Computed values

tetragonal CdZn<sub>2</sub>S<sub>3</sub> (space group I-4m2) by revPBE (remark: doubtful: it includes the strain energy of another functional's geometry) => enthalpy of formation -0.7 eV/atom
tetragonal Ti<sub>2</sub>FeRe (space group P4/mmm) by PBEsol => density 10.26 g/cm³, mean nearest-neighbour distance 2.609 Å, mean interatomic distance between rhenium and its 8 nearest neighbouring atoms 2.609 Å, mean interatomic distance between iron and its 8 nearest neighbouring atoms 2.609 Å
tetragonal Cd<sub>2</sub>HgSSe<sub>2</sub> (space group I-4m2) by r2SCAN (remark: doubtful: it includes the strain energy of another functional's geometry) => enthalpy of formation -0.6 eV/atom
bcc V by LAK => computed band-gap energy 0.0 eV [experiment: band gap 0 eV (a metal, no gap)]
WC-type NbN (space group P-6m2), (11-20) biaxial strain, ε = -1% by LDA (VWN) => density of states within about 0.2 eV of the Fermi energy 0.125 states/eV per atom
tetragonal CaC<sub>2</sub> (space group I4/mmm) by PBEsol => wavenumber of the lowest-lying optical phonon at the Brillouin zone centre (negative if imaginary) 233.7 cm-1
rhombohedral LiAsF<sub>6</sub> (space group R-3) by PBEsol (remark: doubtful) => ν<sub>H</sub> 0.137
Y4SbP3 (space group Pm-3m) by PBEsol => G<sub>Hill</sub> 53.92 GPa, Young's modulus E in the Hill approximation 132.8 GPa, highest Gamma-point phonon wavenumber of the calculated cell 246.7 cm-1, enthalpy of mixing ΔH<sub>mix</sub> from the Fm-3m end members YSb and YP 91.74 meV/atom, ν<sub>H</sub> 0.232, aggregate compressional wave velocity V<sub>P</sub> 5.562 km/s
C (space group Fd-3m), +0.8% biaxial strain in the (001) plane by PET-OMat-S (machine-learned potential) => volume 6 Å³ per atom [experiment: unstrained C (Fd-3m): volume 5.67 Å³/atom (313 K, diffraction)]
rhombohedral ScInN<sub>2</sub> (space group R3m), 10 GPa by vdW-DF-cx => computed direct band gap 1.623 eV
trigonal GeSi<sub>3</sub> (space group P3m1) by HSE06@PBE => computed band-gap energy 0.9 eV
rhombohedral ZnGeN<sub>2</sub> (space group R-3m) by PBEsol => wavenumber of the lowest-lying optical phonon at the Brillouin zone centre (negative if imaginary) 92.23 cm-1
hexagonal close-packed Lu by PBEsol => density of states within about 0.2 eV of the Fermi energy 1.627 states/eV per atom, average electron speed at the Fermi level 3.120 10⁵ m/s, ħω_p (directional average) 4.400 eV, ab-plane unscreened plasma frequency 3.729 eV, intraband plasma frequency ω<sub>p</sub> (E ∥ c) 5.502 eV, directionally averaged resistivity–mean free path product 9.409 10⁻¹⁶ Ω m²
cubic TiCuAl (space group F-43m) by r2SCAN => bulk modulus B<sub>0</sub> 119 GPa
CaMg2As2 (space group P-3m1), at 1 GPa by PBEsol => volume 23 Å³ per atom [experiment: CaMg2As2 (P-3m1) at ambient pressure: volume 23.26 Å³/atom (diffraction)]
rhombohedral ZnSiN<sub>2</sub> (space group R-3m), under biaxial strain of +1.6% in the (0001) plane, other dimensions fixed by PBE => harmonic mean of the directional hole effective masses 0.688 m_e, strain energy per atom 8.293 meV/atom, direction-averaged in-plane stress σ<sub>ip</sub> (positive for tension) 9.328 GPa
GaP, (001) biaxial strain, ε = +0.75% by rSCAN (remark: doubtful: the k-points may have missed a band edge, or a crossing of bands) => CBM effective mass 0.33 m_e [experiment: unstrained GaP (zincblende, F-43m): electron mass 0.35 m_e]
CrB-type NbB (space group Cmcm), +3.38% shear strain between [010] and [001] by PBEsol => room-temperature resistivity 9 micro-ohm cm [experiment: unstrained NbB (CrB type, Cmcm): resistivity 64.5 μΩ cm (ceramic, hot-pressed)]
cubic TaW<sub>3</sub> (space group Fm-3m) by PBEsol => aggregate compressional wave velocity V<sub>P</sub> 5.003 km/s, shear sound speed (polycrystalline) 2.642 km/s, θ<sub>D</sub> from elastic constants 348.3 K
tetragonal YNi<sub>2</sub>B<sub>2</sub>C (space group I4/mmm), under biaxial strain of -3% in the (001) plane, other dimensions fixed by r2SCAN => density of states within about 0.2 eV of the Fermi energy 0.462 states/eV per atom, ħω_p (directional average) 4.905 eV, ab-plane unscreened plasma frequency 4.956 eV, intraband plasma frequency ω<sub>p</sub> (E ∥ c) 4.801 eV, directionally averaged resistivity–mean free path product 9.480 10⁻¹⁶ Ω m², bulk resistivity × MFP, basal plane 9.532 10⁻¹⁶ Ω m² [experiment: unstrained YNi2B2C (I4/mmm): plasma energy 4.25 eV (reflectance and EELS), plasma energy 4.25 eV (by reflectance and electron energy loss)]
Ba-I by PET-OMAD-S (machine-learned potential) => G<sub>Hill</sub> 5.26 GPa, Young's modulus E in the Hill approximation 12.56 GPa, elastic modulus C<sub>11</sub> 13.06 GPa, elastic modulus C<sub>12</sub> 3.78 GPa, elastic modulus C<sub>44</sub> 5.71 GPa, highest Gamma-point phonon wavenumber of the calculated cell 72.97 cm-1 [experiment: shear modulus 4.86 GPa (A2, 298 K), Young's modulus 12.65 GPa (bcc), C11 12.6 GPa (single crystal), C12 8 GPa (single crystal), C44 9.5 GPa (single crystal)]
LuNi<sub>2</sub> Laves phase (space group Fd-3m) by PBE => volume 15 Å³ per atom [experiment: volume 14.81 Å³/atom (diffraction)]
trigonal Pt<sub>2</sub>Ge<sub>3</sub> (space group P-3m1) by PBEsol => enthalpy of formation -0.3 eV/atom
tetragonal TaHfWC<sub>3</sub> (space group I4mm) by PBEsol => bulk modulus B<sub>0</sub> 328 GPa